DFT-PBEsol gives Nb2CSi (space group Pmn21, no. 31) a theoretical E_gap of 0.00 eV. HISS gives Al5P2AsBi2 (space group I-4m2, no. 119) a theoretical E_gap of 1.18 eV. hybrid DFT (HSE06) predicts that RuCaO4 (space group I41/a, no. 88) ((001) in-plane biaxial strain of -1%) has a theoretical E_gap of 2.03 eV. hybrid DFT (HSE06) predicts that Sn4Se5 (space group I4/m, no. 87) has a theoretical E_gap of 0.00 eV. hybrid DFT (HSE06) gives CuScSe2 (space group R-3m, no. 166) a theoretical E_gap of 1.98 eV. TASK predicts that ZnCsSb (space group P-6m2, no. 187) has a theoretical E_gap of 1.26 eV. hybrid DFT (HSE06) predicts that Mg4Na2Cs2SbAs3 (space group I4mm, no. 107) ((001) biaxial strain, ε∥ = -3.6%, ε⊥ = 0) has a theoretical E_gap of 1.53 eV. DFT (LDA) gives Zn4HgTe4S (space group I-4, no. 82) a theoretical E_gap of 0.95 eV. hybrid DFT (HSE06) predicts that PbLaSbO6 (space group P312, no. 149) has a theoretical E_gap of 3.71 eV. HISS predicts that Ag5ScSi (space group P4/mmm, no. 123) (in the ScPt5Si lattice) has a theoretical E_gap of 0.00 eV. GW (G0W0@HSE06) gives TaBiSrBaO6 (space group Cm, no. 8) a theoretical E_gap of 3.78 eV. HSE03 predicts that Au2Ni4MnMgN2 (space group I4/mmm, no. 139) (remark: not the ground state) has a theoretical E_gap of 0.00 eV. hybrid DFT (HSE06) predicts that SnRu2Ti (space group Fm-3m, no. 225) (in the ZrRu2Sn lattice) has a theoretical E_gap of 0.67 eV. HSE12s predicts that ZnCd2HgS3Se (space group Pm) has a theoretical E_gap of 1.49 eV. hybrid DFT (HSE06) predicts that ScAlN2 (space group R-3m) has a theoretical E_gap of 1.89 eV. evGW0@PBEsol predicts that BeCN2 (space group I-4m2) has a theoretical E_gap of 6.36 eV. DFT (LDA) gives Zn2Mg2SeTe3 (space group P-4m2, no. 115) (strained +1.5% in shear between [100] and [001]) a theoretical E_gap of 1.80 eV. ωB97X gives AgGaGeSe4 (space group I-4) (+2.4% uniaxial strain along [100]) a theoretical E_gap of 6.47 eV. In experiments on unstrained Ag0.5Ga0.5Ge0.5Se2 (alloy, I-42d), the band gap is 1.86 eV. DFT (r2SCAN) predicts that Cd2MgS3 (space group Immm, no. 71) has a theoretical E_gap of 1.16 eV. hybrid DFT (HSE06) predicts that RhCaP (space group I41md, no. 109) has a theoretical E_gap of 0.00 eV. hybrid DFT (HSE06) gives GaAl3P2As2 (space group Amm2, no. 38) (-1.6% [100] uniaxial strain) a theoretical E_gap of 1.79 eV. HSEsol gives BaMgAl2Ga (space group F222) a theoretical E_gap of 0.00 eV. DFT (r2SCAN) predicts that Zn4Hg2S3Se3 (space group P3m1, no. 156) (+2% [0001] uniaxial strain, lateral dimensions fixed) has a theoretical E_gap of 0.82 eV. DFT (r2SCAN) gives Mo6Ti (space group R-3m, no. 166) (in the VMo6 lattice) a theoretical E_gap of 0.00 eV. PBEsol+DMFT gives WVNbSi6 (space group Fmm2, no. 42) a theoretical E_gap of 0.00 eV. TM gives Pd2LaMgGe (space group I-4m2, no. 119) a theoretical E_gap of 0.00 eV. HISS gives Pt3W (space group I4/mmm, no. 139) a theoretical E_gap of 0.00 eV. r²SCAN+SOC gives GaTaP (space group P4/nmm, no. 129) (in the TaSiP lattice) a theoretical E_gap of 0.00 eV. BEEF-vdW gives Pb3Sb2S4Te2 (space group R-3m) a theoretical E_gap of 0.47 eV. r²SCAN+D3(BJ)+SOC gives WReS3Se (space group P3m1) a theoretical E_gap of 0.00 eV. hybrid DFT (HSE06) predicts that RbKTe (space group P4/nmm) has a theoretical E_gap of 2.60 eV. hybrid DFT (HSE06) predicts that Ir7Fe (space group Fm-3m, no. 225) (remark: not the ground state) has a theoretical E_gap of 0.00 eV.